Simulation summary

Formula, Symmetry, Case, Method, Remark, Result, experiment
tetragonal ordered Al0.5Ga0.5P, P-4m2, 2 + 2 superlattice, DFT (PBE), -, density 3.158 g/cm³; mean distance to the nearest neighbour 2.382 Å; lattice constant a 3.895 Å; lattice constant c 11.00 Å; mean distance from Ga to its 4 nearest neighbours 2.386 Å; mean distance from Al to its 4 nearest neighbours 2.382 Å, -
MoTe2, -, "ultrathin sheet, two layers, turned 180°, Te over a hollow", r2SCAN+rVV10, -, ionization potential 5.09 eV, -
H2Cd2O2BrCl, P3m1, 2 + 2 superlattice, DFT (PBEsol), -, hole mass (harmonic mean over directions) 0.873 m_e, -
ordered In0.5Ga0.5S, -, ultrathin sheet, DFT-LDA, doubtful, ionization potential 6.75 eV, -
monoclinic ordered Ge0.5Sn0.5O2, P2_1/m, -, rigid-ion Morse (force field), doubtful, volume 11.7 Å³ per atom, -
hexagonal TiAl, P-6m2, 1 + 1 superlattice, AM05, -, calculated band gap 0.00 eV, "TiAl (P4/mmm): band gap = 0 eV (metallic, no gap)"
MnFeW2Si4, Pmm2, 1 + 1 superlattice, MACE-MPA-0 (machine-learned potential), -, formation energy -0.10 eV per atom, -
NiPdGeSi, Pm, 1 + 1 superlattice, PET-OMat-S (machine-learned potential), -, bulk modulus 138 GPa, -